Calculated properties

Crystal; Symmetry; System; Functional; Remark; Result; measured
Br₂ClRb₃; Immm, No. 71; -; DFT-HSE06; -; average volume per atom 40.6 Å3/atom; -
WPt₂ intermetallic; Immm, No. 71; pressure: 12 GPa; HISS; -; calculated electronic band gap 0.00 eV; -
I₂SeSr₂; P-3m1, No. 164; constrained to the Sr₂TeI₂ lattice; HSE06+BSE; -; index of refraction n at a wavelength of 589 nm accounting for electron-hole attraction 2.236; -
MoRu5; P-62m; -; PET-OMAD-S (machine-learned potential); -; average volume per atom 13.6 Å3/atom; -
ordered PbSe₀.₂₅Te₀.₇₅; P4/mmm, No. 123; -; DFT-PBEsol; -; formation energy from the elements -0.40 eV atom⁻¹; -
tantalum iridium boride (TaIr₂B₄); Immm, No. 71; -; PET-OMat-S (machine-learned potential); -; average volume per atom 9.8 Å3/atom; -
ordered InP₀.₅As₀.₅; Pmn2₁, No. 31; -; PET-OMAD-S (machine-learned potential); -; formation energy from the elements -0.20 eV atom⁻¹; -
BaMg₂AgAl intermetallic; I4mm, No. 107; -; DFT (LDA); -; average volume per atom 25.2 Å3/atom; -
At₂Mg; P4₂/nmc, No. 137; -; r2SCAN+D3(BJ); -; formation energy from the elements -1.18 eV atom⁻¹; -
TiNiGa intermetallic; I4mm, No. 107; -; DFT-r2SCAN; -; average volume per atom 13.5 Å3/atom; TiNiGa (P-62m): volume 14.08 Å³/atom (diffraction)
TiNb2C2; Immm; -; optB86b-vdW; -; average volume per atom 12.9 Å3/atom; -
Fe2BiSbO8; Immm; +0.8% uniaxial strain along [100]; r2SCAN+rVV10; -; "maximum site-projected spin moment 4.046 μB; strain energy Es 0.659 meV/atom; axial stress under uniaxial loading (tensile positive) 2.291 GPa"; -
LaNa₂S₃ScSe; Pm, No. 6; biaxially strained by -1% in the (010) plane; r2SCAN50; -; average volume per atom 23.0 Å3/atom; -
Pt₅In intermetallic; P-62m, No. 189; -; DFT-HSE06; without LO-TO splitting; highest phonon wavenumber at q = 0 (without LO–TO splitting) 174 cm⁻¹; -
Ca2SnSe2S; Imm2; +2.25% biaxial strain in the (001) plane, other dimensions held; DFT-PBEsol; -; "strain energy Es 9.829 meV/atom; mean in-plane normal stress in the tension-positive convention 2.659 GPa"; -
FeAuF6; R-3; +0.8% biaxial strain in the (10-10) plane; N12-SX; -; total magnetic moment per atom 0.38 μB per atom; -
LuAu₄In intermetallic; Cmmm, No. 65; -; SOGGA11; -; calculated electronic band gap 0.00 eV; -
ZrRu4Si3; P4/mmm; -; DFT-HSE06; -; bulk modulus 269 GPa; -
yttrium bismuth oxide (Y₂BiO₂); I4/mmm, No. 139; biaxially strained by -2.4% in the (100) plane; DFT-PBEsol; -; "density of states within about 0.2 eV of the Fermi energy 0.122 states/eV per atom; mean in-plane normal stress in the tension-positive convention -2.811 GPa"; -
Co₇Ag intermetallic; Fm-3m, No. 225; -; DFT-PBEsol; -; bulk modulus 219 GPa; -
barium manganese oxide (Ba₃Mn₂O₅); Immm, No. 71; -; DFT-PBEsol; not the ground state; calculated electronic band gap 0.00 eV; -
TaMoS3Te; P3m1; -; rVV10; -; formation energy from the elements -0.84 eV atom⁻¹; -
MoNbAl6; C2/m; -; LAK; -; "density of states within about 0.2 eV of the Fermi energy 0.147 states/eV per atom; spin polarization near the Fermi level 13.91 %; maximum site-projected spin moment 0.603 μB"; -
barium scandium zirconium oxide (Ba₂ScZrO₆); Fm-3m, No. 225; -; DFT (LDA); without LO-TO splitting; highest phonon wavenumber at q = 0 (without LO–TO splitting) 766 cm⁻¹; -